crystal & space group & measured & theory & remark & result \\
\hline
Ti2VCN2 & Imm2 & - & GGA-PBEsol & - & density ρ 5.629 g/cm³; average nearest-neighbour interatomic distance 2.069 angstrom; length of lattice vector a 2.958 angstrom; unit-cell parameter b 4.189 angstrom; cell length c 8.889 angstrom; average nearest-neighbor distance at the 6-coordinate V site 2.089 angstrom \\
GeHfO4 & I-4m2, no. 119 & - & DFT-LDA & - & density ρ 7.283 g/cm³; average nearest-neighbour interatomic distance 1.913 angstrom; length of lattice vector a 3.778 angstrom; cell length c 10.07 angstrom; average nearest-neighbor distance at the 6-coordinate Ge site 1.911 angstrom \\
ordered Ge0.125Si0.875C & P3m1, no. 156 & - & GGA-PBE & - & density ρ 3.543 g/cm³; average nearest-neighbour interatomic distance 1.902 angstrom; length of lattice vector a 3.113 angstrom; cell length c 20.40 angstrom; average nearest-neighbor distance at the 4-coordinate Ge site 1.951 angstrom \\
NbMoCo6 intermetallic & P-6m2, no. 187 & - & GGA-PBE & - & density ρ 9.600 g/cm³; average nearest-neighbour interatomic distance 2.490 angstrom; length of lattice vector a 5.131 angstrom; cell length c 4.115 angstrom; average nearest-neighbor distance at the 12-coordinate Nb site 2.573 angstrom \\
BiCr2O6P & R3, no. 146 & - & GGA-PBE & not the ground state & density ρ 5.835 g/cm³; average nearest-neighbour interatomic distance 1.820 angstrom; length of lattice vector a 5.294 angstrom; cell length c 15.48 angstrom; average nearest-neighbor distance at the 6-coordinate P site 2.222 angstrom \\
BaWO3 (barium tungsten oxide) & Pm-3m, no. 221 & - & r²SCAN & - & density ρ 9.229 g/cm³; average nearest-neighbour interatomic distance 2.193 angstrom; length of lattice vector a 4.050 angstrom; average nearest-neighbor distance at the 6-coordinate W site 2.025 angstrom \\
ordered Cs0.75Rb1.25O & R3m, no. 160 & - & GGA-PBEsol & - & density ρ 3.805 g/cm³; average nearest-neighbour interatomic distance 2.746 angstrom; length of lattice vector a 8.292 angstrom; cell length c 19.57 angstrom \\
HO3Ta & R-3, no. 148 & - & GGA-PBEsol & - & density ρ 6.745 g/cm³; average nearest-neighbour interatomic distance 1.620 angstrom; length of lattice vector a 4.931 angstrom; cell length c 16.13 angstrom; average nearest-neighbor distance at the 6-coordinate H site 2.026 angstrom \\
Se2Sn3Te & P-3m1, no. 164 & - & r²SCAN & - & density ρ 6.154 g/cm³; average nearest-neighbour interatomic distance 3.045 angstrom; length of lattice vector a 4.342 angstrom; cell length c 10.60 angstrom; average nearest-neighbor distance at the 6-coordinate Sn site 3.069 angstrom \\
In4YAl3N8 & Cm & - & GGA-PBE & - & density ρ 5.466 g/cm³; average nearest-neighbour interatomic distance 2.012 angstrom; length of lattice vector a 22.60 angstrom; unit-cell parameter b 3.418 angstrom; cell length c 6.024 angstrom; β (conventional cell) 104.5 degrees \\
NaCuTe & P4/nmm & a = 4.38, c = 7.11 Å (diffraction) & GGA-PBEsol & - & density ρ 5.379 g/cm³; average nearest-neighbour interatomic distance 2.827 angstrom; length of lattice vector a 4.324 angstrom; cell length c 7.070 angstrom; average nearest-neighbor distance at the 4-coordinate Te site 2.666 angstrom \\
Ca & Im-3m, no. 229 & density = 1.52 g/cm³ (bcc, 753 K), a = 4.48 Å (γ, bcc) & GGA-PBEsol & - & density ρ 1.648 g/cm³; average nearest-neighbour interatomic distance 3.743 angstrom; length of lattice vector a 4.322 angstrom; average nearest-neighbor distance at the 8-coordinate Ca site 3.743 angstrom \\
SnO2 (tin oxide) & I-42d, no. 122 & SnO2 (rutile, P42/mnm): density = 6.85 g/cm³ & r²SCAN & - & density ρ 3.719 g/cm³; average nearest-neighbour interatomic distance 1.947 angstrom; length of lattice vector a 5.787 angstrom; cell length c 8.036 angstrom; average nearest-neighbor distance at the 2-coordinate O site 1.947 angstrom \\
BaLaZr2O6 (barium lanthanum zirconium oxide) & Fm-3m, no. 225 & - & DFT-LDA & - & density ρ 6.577 g/cm³; average nearest-neighbour interatomic distance 2.232 angstrom; length of lattice vector a 8.243 angstrom; average nearest-neighbor distance at the 6-coordinate Zr site 2.061 angstrom \\
PtFe intermetallic & Pm-3m, no. 221 & PtFe (tetraferroplatinum, tetragonal, P4/mmm): density = 15.16 g/cm³ & DFT-LDA & not the ground state & density ρ 15.74 g/cm³; average nearest-neighbour interatomic distance 2.581 angstrom; length of lattice vector a 2.980 angstrom; average nearest-neighbor distance at the 8-coordinate Pt site 2.581 angstrom \\
ReS2Se2W & P-6m2, no. 187 & - & PBE+D3(BJ) & - & density ρ 8.781 g/cm³; average nearest-neighbour interatomic distance 2.460 angstrom; length of lattice vector a 3.260 angstrom; cell length c 12.17 angstrom; average nearest-neighbor distance at the 6-coordinate Re site 2.390 angstrom \\
Ca2FeNbO6 (calcium iron niobium oxide) & P4/mmm, no. 123 & - & GGA-PBE & - & density ρ 4.453 g/cm³; average nearest-neighbour interatomic distance 2.080 angstrom; length of lattice vector a 3.917 angstrom; cell length c 7.896 angstrom; average nearest-neighbor distance at the 6-coordinate Fe site 1.966 angstrom \\
BiS3Sb & P3m1, no. 156 & - & rev-vdW-DF2 & - & density ρ 5.513 g/cm³; average nearest-neighbour interatomic distance 2.750 angstrom; length of lattice vector a 3.967 angstrom; cell length c 9.437 angstrom; average nearest-neighbor distance at the 4-coordinate Bi site 2.792 angstrom \\
TlAgNiF4 (thallium silver nickel fluoride) & I4mm, no. 107 & - & GGA-PBEsol & - & density ρ 7.350 g/cm³; average nearest-neighbour interatomic distance 2.125 angstrom; length of lattice vector a 3.979 angstrom; cell length c 12.75 angstrom; average nearest-neighbor distance at the 9-coordinate Ag site 2.697 angstrom \\
Cl3Cs4N3 & Cm, no. 8 & - & GGA-PBEsol & - & density ρ 3.152 g/cm³; average nearest-neighbour interatomic distance 2.644 angstrom; length of lattice vector a 9.095 angstrom; unit-cell parameter b 8.820 angstrom; cell length c 9.228 angstrom; β (conventional cell) 104.5 degrees \\
SbNbP2Cl2 & P-6m2 & - & PBE+D3(BJ) & - & density ρ 4.061 g/cm³; average nearest-neighbour interatomic distance 2.652 angstrom; length of lattice vector a 3.702 angstrom; cell length c 11.97 angstrom; average nearest-neighbor distance at the 6-coordinate Nb site 2.444 angstrom \\
S7SeSn2Ti2 & P3m1, no. 156 & - & PBE+D3(BJ) & - & density ρ 4.355 g/cm³; average nearest-neighbour interatomic distance 2.534 angstrom; length of lattice vector a 3.483 angstrom; cell length c 23.11 angstrom; average nearest-neighbor distance at the 6-coordinate Ti site 2.496 angstrom \\
ZrTaSi4 (zirconium tantalum silicide) & Pmma, no. 51 & - & DFT-LDA & - & density ρ 6.967 g/cm³; average nearest-neighbour interatomic distance 2.531 angstrom; length of lattice vector a 3.619 angstrom; unit-cell parameter b 3.582 angstrom; cell length c 14.14 angstrom; average nearest-neighbor distance at the 10-coordinate Zr site 2.758 angstrom \\
Ru2Mo intermetallic & C2/c, no. 15 & - & GGA-PBE & - & density ρ 11.43 g/cm³; average nearest-neighbour interatomic distance 2.663 angstrom; length of lattice vector a 8.310 angstrom; unit-cell parameter b 4.768 angstrom; cell length c 5.168 angstrom; β (conventional cell) 122.2 degrees \\
LiCl & F-43m & LiCl (Fm-3m): density = 2.1 g/cm³ (given as relative density) & GGA-PBE & - & density ρ 1.675 g/cm³; average nearest-neighbour interatomic distance 2.390 angstrom; length of lattice vector a 5.519 angstrom; minimum distance from Li to any other atom 2.390 angstrom \\
ordered Mg0.75Cd0.25F2 & Pm-3m, no. 221 & - & GGA-PBE & - & density ρ 4.141 g/cm³; average nearest-neighbour interatomic distance 2.206 angstrom; length of lattice vector a 5.133 angstrom; average nearest-neighbor distance at the 8-coordinate Mg site 2.197 angstrom \\
BaTiSe3 (barium titanium selenide) & Amm2, no. 38 & - & GGA-PBE & - & density ρ 5.233 g/cm³; average nearest-neighbour interatomic distance 2.631 angstrom; length of lattice vector a 4.988 angstrom; unit-cell parameter b 7.221 angstrom; cell length c 7.437 angstrom; mean first-shell distance at the Se site 2.472 angstrom \\
NiCoCu2In2 intermetallic & P-6m2, no. 187 & - & GGA-PBE & - & density ρ 8.909 g/cm³; average nearest-neighbour interatomic distance 2.566 angstrom; length of lattice vector a 4.406 angstrom; cell length c 5.258 angstrom; average nearest-neighbor distance at the 11-coordinate Co site 2.731 angstrom \\
full-Heusler MnPd2Sb & - & a = 6.424 Å (polycrystal, X-ray diffraction) & GGA-PBEsol & - & density ρ 10.03 g/cm³; average nearest-neighbour interatomic distance 2.757 angstrom; length of lattice vector a 6.366 angstrom; average nearest-neighbor distance at the 8-coordinate Pd site 2.757 angstrom \\
Ba2LaSbS6 & Fm-3m & - & DFT-LDA & - & density ρ 4.556 g/cm³; average nearest-neighbour interatomic distance 2.688 angstrom; length of lattice vector a 10.20 angstrom; average nearest-neighbor distance at the 6-coordinate La site 2.672 angstrom \\
YPb3 intermetallic & Pm-3m, no. 221 & a = 4.823 Å (diffraction) & GGA-PBEsol & - & density ρ 10.64 g/cm³; average nearest-neighbour interatomic distance 3.397 angstrom; length of lattice vector a 4.804 angstrom; average nearest-neighbor distance at the 12-coordinate Y site 3.397 angstrom \\
LiInO2 (lithium indium oxide) & R-3m, no. 166 & - & r²SCAN & - & density ρ 4.721 g/cm³; average nearest-neighbour interatomic distance 1.880 angstrom; length of lattice vector a 3.292 angstrom; cell length c 17.29 angstrom; minimum distance from In to any other atom 2.200 angstrom \\